According to GGA-PBEsol, Mn$_{2}$Fe$_{5}$Co$_{3}$ (No. 10) (remark: doubtful) has an average Co-site bond length (12 nearest neighbors) of 2.443 angstrom.
According to LAK, Co$_{7}$Sn (No. 225) has a D(E) averaged from about 0.2 eV below to about 0.2 eV above E$_{F}$ of 0.742 states/eV per atom, an electron spin polarization in an energy window around E$_{F}$ of -60.89 % and a largest local spin magnetic moment μ$_{spin}$ of 1.962 μ_B.
According to PBEsol+U, Na$_{3}$Mg$_{4}$Y (No. 123) has a cell volume per atom of 27.6 A^3/atom.
According to GGA-PBEsol, Y$_{2}$Ga$_{2}$Sn$_{2}$N (No. 139) has a cell volume per atom of 20.9 A^3/atom.
At the vdW-DF2 level, Ga$_{2}$SnGeSb$_{2}$Te$_{8}$ (No. 6) (remark: doubtful: it includes the strain energy of another functional's geometry) shows an E$_{f}$ of -0.04 eV per atom.
At the r²SCAN level, AcInOSe2 (P4/nmm) shows an E$_{f}$ of -2.04 eV per atom.
At the GGA-PBEsol level, WMo$_{2}$Ni$_{2}$ (No. 107) (-2.4% [001] uniaxial strain) shows a D(E) averaged from about 0.2 eV below to about 0.2 eV above E$_{F}$ of 0.352 states/eV per atom, a strain energy per atom of 10.40 meV/atom and a uniaxial normal stress (compression negative) of -10.43 GPa.
At the GGA-PBEsol level, Ir$_{3}$Co$_{5}$ (No. 25) shows a unit cell dimension a of 2.613 angstrom, a b of 8.203 angstrom, a c-axis length of 4.398 angstrom, a D$_{calc}$ of 15.35 g/cc and a mean nearest-neighbour distance of 2.487 angstrom.
At the r²SCAN level, Cd$_{2}$HgMg$_{2}$S$_{4}$Se (No. 5) (C2 site ordering, fraction of unlike pairs = 50%) shows a D$_{calc}$ of 5.609 g/cc, a mean nearest-neighbour distance of 2.652 angstrom, a unit cell dimension a of 6.688 angstrom, a b of 19.23 angstrom, a c-axis length of 6.686 angstrom and a lattice parameter β (conventional cell) of 110.2 °.
At the GGA-PBEsol level, magnesium titanium trioxide perovskite (No. 62) shows a directional harmonic mean hole mass ⟨1/m$_{h}$*⟩⁻¹ of 0.705 m₀ and a median optical excitation energy of 5.156 eV.
At the HSE06+D3 level, C$_{6}$H$_{6}$N$_{2}$O$_{4}$S (No. 9) shows a cell volume per atom of 10.1 A^3/atom. In experiments on C6H6N2O4S (Cc), the volume is 10.65 Å³/atom (291 K, diffraction).
According to r2SCAN+D3(BJ), C$_{5}$N$_{4}$ (No. 161) has a median optical excitation energy of 8.574 eV.
According to PET-MAD-S 1.6 (machine-learned potential), GaBN2 (P3m1) has a minimum optical phonon frequency ω$_{min}$ at the Γ point (imaginary modes negative) of 266.9 1/cm.
According to vdW-DF2, Mg$_{2}$Pt$_{9}$Ru (No. 123) has a D(E) averaged from about 0.4 eV below to about 0.4 eV above E$_{F}$ of 0.974 states/eV per atom.
According to MACE-MPA-0 (machine-learned potential), Ta$_{2}$Cu (No. 69) has a bulk modulus B of 157 GPa.
At the DFT-LDA level, Ru$_{2}$IrO$_{6}$ (No. 164) shows a cell volume per atom of 9.1 A^3/atom.
According to r²SCAN, Mg$_{3}$YTe$_{4}$ (No. 65) has a cell volume per atom of 27.6 A^3/atom.
According to PET-MAD-S 1.6 (machine-learned potential), ScRu2P2 (I4/mmm) has an elastic stiffness constant C$_{44}$ of 85.19 GPa, a polycrystalline Poisson's ratio ν (Hill average) of 0.251, a polycrystalline longitudinal sound velocity of 6.480 km s⁻¹, a S-wave velocity of the polycrystalline material of 3.739 km s⁻¹ and an elastic Debye temperature θ$_{D}$ of 505.4 K.
At the HSE level, Cs$_{2}$PdF$_{6}$ (No. 225) shows a polycrystalline Poisson's ratio ν (Hill average) of 0.315, a polycrystalline longitudinal sound velocity of 2.373 km s⁻¹, a S-wave velocity of the polycrystalline material of 1.234 km s⁻¹ and an elastic Debye temperature θ$_{D}$ of 148.7 K.
At the HISS level, B2 nickel monoaluminide shows a cell volume per atom of 11.6 A^3/atom. When NiAl (Pm-3m) is measured, the volume is 11.96 Å³/atom (diffraction).
At the SevenNet-l3i5 (machine-learned potential) level, Cu$_{12}$In$_{3}$Sn (No. 123) shows a G$_{Hill}$ of 24.99 GPa, a VRH-averaged elastic modulus E of 69.78 GPa, an elastic stiffness constant C$_{11}$ of 139.7 GPa, an elastic stiffness constant C$_{12}$ of 98.01 GPa, an elastic stiffness constant C$_{13}$ of 98.39 GPa and an elastic stiffness constant C$_{33}$ of 139.8 GPa.
According to Stillinger-Weber (force field), 8H-zinc(II) sulfide (No. 186) (under biaxial strain of -1.2% in the (11$\bar{2}$0) plane) has a cell volume per atom of 19.6 A^3/atom. In the lab, unstrained ZnS (8-layer polytype, P63mc) shows a volume of 19.71 Å³/atom (diffraction).
According to GGA-PBEsol, Sr$_{3}$HfMn$_{2}$O$_{9}$ (No. 164) (remark: doubtful) has a directional harmonic mean hole mass ⟨1/m$_{h}$*⟩⁻¹ of 2.864 m₀.
According to r²SCAN, TiCo$_{2}$ (No. 141) (remark: doubtful: it includes the strain energy of another functional's geometry) has an E$_{f}$ of -0.16 eV per atom.
At the SevenNet-l3i5 (machine-learned potential) level, Ni$_{3}$Si$_{4}$ (No. 12) (under biaxial strain of -1.2% in the (010) plane) shows a strain energy per atom of 1.957 meV/atom and an average in-plane stress (tensile positive) of -2.126 GPa.
At the GW (G0W0 from HSE06) level, NaHg2GaSe3S (Cm) shows a calculated bandgap of 1.45 eV.
At the AM05 level, Li$_{2}$CdGeS$_{4}$ (No. 121) (remark: doubtful) shows a directional harmonic mean hole mass ⟨1/m$_{h}$*⟩⁻¹ of 1.633 m₀.
At the HSE level, ZnMgAsO$_{4}$F (No. 15) shows an electron band mass of 0.38 m₀.
At the SCAN+rVV10 level, Ti$_{3}$Ru$_{2}$Fe (No. 123) (external pressure of 12 GPa) shows a D(E) averaged from about 0.2 eV below to about 0.2 eV above E$_{F}$ of 0.223 states/eV per atom.
According to GGA-PBEsol, KFeSe$_{2}$ (No. 15) has a largest local spin magnetic moment μ$_{spin}$ of 2.691 μ_B. Experiment gives it an ordered moment of 3 μB (powder, for Fe, neutron diffraction).
At the r²SCAN level, HfZr6N7 (R-3m) (at 9 GPa) shows a unit cell dimension a of 3.198 angstrom, a c-axis length of 55.07 angstrom, a D$_{calc}$ of 8.414 g/cc, a mean nearest-neighbour distance of 2.257 angstrom, a d$_{min}$(Hf–first shell) of 2.226 angstrom and a distance from hafnium to the furthest atom in its first coordination sphere of 2.226 angstrom.
At the r²SCAN level, Sc$_{3}$PtNi$_{2}$ (No. 123) shows an E$_{f}$ of -0.76 eV per atom.